Simulation summary

Compound; Space group; System; Method; Remark; Result; measured
K2BiF5; Pnma; -; r²SCAN; -; "phonon cutoff frequency 442 1/cm; maximum ωLO(Γ) 442 1/cm; mean phonon frequency 186 1/cm; Debye temp. (from avg. phonon frequency) 358 K; widest phononic band gap 0 1/cm; E_ZPE 34.7 meV per atom"; -
Ga2Se2S; Cc; -; r²SCAN; signs depend on the cell's orientation; "piezoelectric constant d11 3.3 pC/N; piezoelectric constant d12 3.0 pC/N; piezoelectric constant d13 -2.7 pC/N; piezoelectric constant d15 2.9 pC/N; piezoelectric constant d24 4.6 pC/N; piezoelectric constant d26 0.1 pC/N"; -
SeS; P212121; -; r2SCAN+rVV10 and r2SCAN; signs depend on the cell's orientation; "piezoelectric constant d14 0.2 pC/N; piezoelectric constant d25 -2.3 pC/N; piezoelectric constant d36 -4.4 pC/N"; -
Zn2Ga2O5; R3m; -; r²SCAN; -; "ΔE_hull 89 meV per atom; cohesive energy per atom 4.38 eV per atom; crystallographic density Dx 5.94 g/cm³"; -
Mg2B24C; P-4n2; at 600 K; r²SCAN; -; "upper cut-off frequency enclosing 50% of the integrated spectral thermal conductivity κ(ω) 186 1/cm; upper cut-off frequency enclosing 90% of the integrated spectral thermal conductivity κ(ω) 464 1/cm"; -
CuZn2AlSe4; I-42m; hole transport; r2SCAN with spin–orbit coupling; -; peak relaxation-time-normalized power factor at room temperature with S at least 100 μV K⁻¹ in absolute value 13 ×10¹⁰ W/(m K² s); -
CaAs2O6; P-31m; at 300 K; r²SCAN; -; "frequency ω at which the normalized cumulative κL of 100 nm grains reaches 50% 127 1/cm; frequency ω at which the normalized cumulative κL of 100 nm grains reaches 90% 363 1/cm"; -
Ga4SnSb2Te; I-42m; hole transport; r2SCAN with spin–orbit coupling; The undoped crystal's own electrons and holes change the coefficient by 10 μV/K or more up to 10¹⁸ per cm³ at 600 K and up to 10¹⁹ at 900 K, and the second set's often at heavier doping and lower temperature too. Those values, of which some even have their sign reversed, hang on the gap, and on giving electrons and holes the same relaxation time. r2SCAN usually makes a gap too narrow. HSE06 gives these bands a gap of 0.63 eV; "thermoelectric power at room temperature and a carrier density of 1e+18 cm⁻³ 395 μV/K; thermoelectric power at room temperature and a carrier density of 1e+19 cm⁻³ 207 μV/K; thermoelectric power at room temperature and a carrier density of 1e+20 cm⁻³ 72 μV/K; thermoelectric power at room temperature and a carrier density of 1e+21 cm⁻³ 29 μV/K"; -
Pd3Bi2S2; C2/m; hole transport; r2SCAN with spin–orbit coupling; The undoped crystal's own electrons and holes change the coefficient by 10 μV/K or more up to 10²¹ per cm³ at 300 K, up to 10²¹ at 600 K and up to 10²¹ at 900 K, and the second set's often at heavier doping and lower temperature too. Those values, of which some even have their sign reversed, hang on the overlap, and on giving electrons and holes the same relaxation time. r2SCAN can close a real gap. HSE06 gives these bands no gap; "thermoelectric power at 900 K and a carrier density of 1e+18 cm⁻³ -15 μV/K; thermoelectric power at 900 K and a carrier density of 1e+19 cm⁻³ -15 μV/K; thermoelectric power at 900 K and a carrier density of 1e+20 cm⁻³ -16 μV/K; thermoelectric power at 900 K and a carrier density of 1e+21 cm⁻³ -21 μV/K"; -
Pr2(C2O4)(HPO3)2·4H2O; P-1; -; r²SCAN; "The zero-point shift is larger than 1.5 eV, far beyond any that we have tested, so it's doubtful; By 300 K the gap moves by over half of itself, which is too much for a theory of second order"; "temperature derivative of the valence band maximum energy at room temperature without thermal expansion 0.99 meV/K; zero-point shift ΔE_VBM without lattice expansion 804 meV; VB edge energy shift ΔEv at room temperature excluding lattice expansion 1021 meV"; -
K3Ag3As2; R-3m; -; r2SCAN+rVV10; -; "one-dimensional rms displacement of K atoms at 298 K 0.165 angstrom; one-dimensional rms displacement of Ag atoms at 298 K 0.132 angstrom; one-dimensional rms displacement of As atoms at 298 K 0.125 angstrom"; -
Ba4OF6; P63mc; -; r²SCAN; -; "one-dimensional rms displacement of Ba atoms at 0 K 0.042 angstrom; one-dimensional rms displacement of O atoms at 0 K 0.061 angstrom; one-dimensional rms displacement of F atoms at 0 K 0.077 angstrom"; -
MgSnAsP; Cc; -; r2SCAN+rVV10 and r2SCAN; signs depend on the cell's orientation; "piezoelectric modulus e11 0.01 C/m²; piezoelectric modulus e12 -0.04 C/m²; piezoelectric modulus e13 -0.02 C/m²; piezoelectric modulus e15 -0.11 C/m²; piezoelectric modulus e24 0.12 C/m²; piezoelectric modulus e26 0.03 C/m²"; -
BaSr2Ca2F10; I4/mmm; at 300 K; r²SCAN; -; "κ_lat (a axis) 4.1 W/(m·K); lattice contribution to the b-axis thermal conductivity 4.1 W/(m·K); κL,c 2.7 W/(m·K)"; Ca0.4Sr0.4Ba0.2F2 (alloy, Fm-3m): thermal conductivity = 1.8 W/(m K) (300 K, absolute steady-state longitudinal heat flow)
ordered Hf0.5Zr0.5O2; P-4m2; electron transport; HSE06 with spin–orbit coupling; -; "thermoelectric power at 600 K and a carrier density of 1e+18 cm⁻³ -622 μV/K; thermoelectric power at 600 K and a carrier density of 1e+19 cm⁻³ -426 μV/K; thermoelectric power at 600 K and a carrier density of 1e+20 cm⁻³ -244 μV/K; thermoelectric power at 600 K and a carrier density of 1e+21 cm⁻³ -135 μV/K"; -
Hf3Ir5B2; P4/mbm; electrons; HSE06 with spin–orbit coupling; -; "thermoelectric power at 900 K and a carrier density of 1e+18 cm⁻³ -2 μV/K; thermoelectric power at 900 K and a carrier density of 1e+19 cm⁻³ -2 μV/K; thermoelectric power at 900 K and a carrier density of 1e+20 cm⁻³ -2 μV/K; thermoelectric power at 900 K and a carrier density of 1e+21 cm⁻³ 0 μV/K"; -